First-principles data

GGA-PBE gives a (0 1 0)-oriented surface of orthorhombic InGaAlAs₃ (Imm2) (10.4-Å-thick slab) a surface energy of 0.6 J m-2.

RPBE gives monoclinic PtNiSi₂ (Pm) a mean atomic volume of 14 A^3/atom.

PBEsol+D3(BJ) gives triclinic In₃Al₂As₄P (P1) an effective mass of electrons of 0.05 m_0.

GGA-PBEsol predicts that a V_Co× center in monoclinic Co₂NiSi₆ (C2/m) (36-site supercell, all Δμ = 0 relative to the elemental phases) has a formation enthalpy of 2.8 eV.

GGA-PBEsol gives orthorhombic La₃Rh₃SnSb₂ (Amm2) a volumetric mass density of 9.035 g/cc, an average nearest-neighbour interatomic distance of 2.885 Å, a lattice parameter a of 4.106 Å, a unit-cell edge length b of 13.00 Å, a c-axis lattice parameter of 7.491 Å and a Sn–neighbour distance averaged over the 12 closest atoms of 3.163 Å.

HSEsol predicts that a 2D form of orthorhombic antimony(III) selenide (Pnma) (N = 2 layers) has a theoretical energy gap of 1.2 eV. In experiments on bulk Sb2Se3 (Pnma), the band gap is 1.18 eV (298 K).

GGA-PBEsol gives a (0 1 0)-oriented surface of orthorhombic HfMoAs₂ (Imm2) (7.1-Å-thick slab) an average DOS within approximately ±0.2 eV of the Fermi level of 0.703 states/eV per atom.

revPBE+D3(BJ) gives a (1 0 0)-oriented surface of tetragonal MgAg₃ (I4/mmm) (8.1-Å-thick slab) (remark: doubtful: it includes the strain energy of another functional's geometry) a surface energy of 1.8 J m-2.

EAM (force field) gives monoclinic Co₂AgCu₂ (C2/m) (remark: without LO-TO splitting) a highest phonon wavenumber at q = 0 (without LO–TO splitting) of 232 1/cm.

GGA-PBEsol predicts that Se substituting for S in Pb2TeS (R-3m) (under -1.5% of biaxial strain in the (0001) plane ({111} on the underlying cubic axes), 1 in 7) has a theoretical widest DOS gap near the Fermi level EF of 0.284 eV and a theoretical energy separation between the highest filled and lowest empty states of 0.284 eV.

GGA-PBE gives a (1 0 0)-oriented surface of tetragonal NbSiAs (P4/nmm) (7.0-Å-thick slab) an average DOS within approximately ±0.2 eV of the Fermi level of 0.578 states/eV per atom.

HSE06@PBE predicts that a (1 1 0)-oriented surface of zinc-blende gallium(III) arsenide (16.1-Å-thick slab) has a theoretical energy gap of 1.5 eV. When bulk GaAs (zincblende, F-43m) is measured, the band gap is 1.42 eV (300 K, spectroscopic ellipsometry).

r²SCAN gives an Ag_Ni center in orthorhombic RuCoNi₂Si₈ (Cmmm) (1 of 4 replaced) an average DOS within approximately ±0.4 eV of the Fermi level of 0.229 states/eV per atom.

GGA-PBEsol gives a (11-20)-oriented surface of rhombohedral RbGdSe₂ (R-3m) (6.3-Å-thick slab) a VBM depth below vacuum of 4.0 eV.

MACE-MPA-0+D3(BJ) (machine-learned potential) gives triclinic SnGe₂S₄O₂ (P1) an E_f of -0.8 eV per atom.

GFN1-xTB (tight binding) predicts that tetragonal InGa₄As₄P (I-4) has an incompressibility of 62 GPa.

LAK predicts that a (10-10)-oriented surface of low quartz (silicon dioxide) (10.0-Å-thick slab) has a VBM depth below vacuum of 8.2 eV. Experimentally, SiO2 (amorphous) has an ionisation energy of 9.4 eV.

HSE06+D3(BJ) predicts that Hg substituting for In in In3ScAl2N6 (P31m) (1 in 9) has a theoretical widest DOS gap near the Fermi level EF of 1.236 eV, a theoretical energy separation between the highest filled and lowest empty states of 0.217 eV, a net spin magnetic moment per cell of 1 μB and a largest on-site spin moment of 0.278 μB.

LDA predicts that a (11-20)-oriented surface of hexagonal ZrMoN₂ (P-6m2) (4.4-Å-thick slab) has an average DOS within approximately ±0.2 eV of the Fermi level of 0.742 states/eV per atom.

r²SCAN gives a P_C center (next to 6 Mo) in trigonal NbMo₃C₂N₂ (P3m1) (1 of 8 replaced) an average DOS within approximately ±0.4 eV of the Fermi level of 0.294 states/eV per atom.

GGA-PBE gives MgH2WO5 (P-1) an E_f of -2.0 eV per atom.

GGA-PBE predicts that orthorhombic Al₂Ga₂P₃As (Amm2) (remark: doubtful: it includes the strain energy of another functional's geometry) has a formation energy referenced to the Amm2 phases of Ga₄P₃As and Al₄P₃As of 3.257 meV atom⁻¹.

LDA predicts that an As_Ge center (site 4 of 4) in trigonal Sn₃Ge₄Si₅ (P3m1) (1 of 12 replaced) has a lattice parameter a of 4.052 Å, a c-axis lattice parameter of 20.06 Å, an avg. dopant–NN distance (4 neighbors) of 2.481 Å and a ΔV_atom/V_atom of 0.174 %.

GGA-PBE gives monoclinic Hf₂TiGeO₈ (Cm) a lattice parameter a of 10.96 Å, a unit-cell edge length b of 3.924 Å and a c-axis lattice parameter of 7.662 Å.